Simulation summary

Crystal; Space group; experiment; Functional; Result
InGaN2; P3m1, #156; In0.5Ga0.5N (alloy, wurtzite, P63mc): band gap 1.75 eV (film, 295 K, optical absorption); HSE06@PBE; calculated band gap Eg 1.26 eV
Mn2Sb2Te5; P-3m1, #164; -; r2SCAN; net spin moment 1.11 μ_B/atom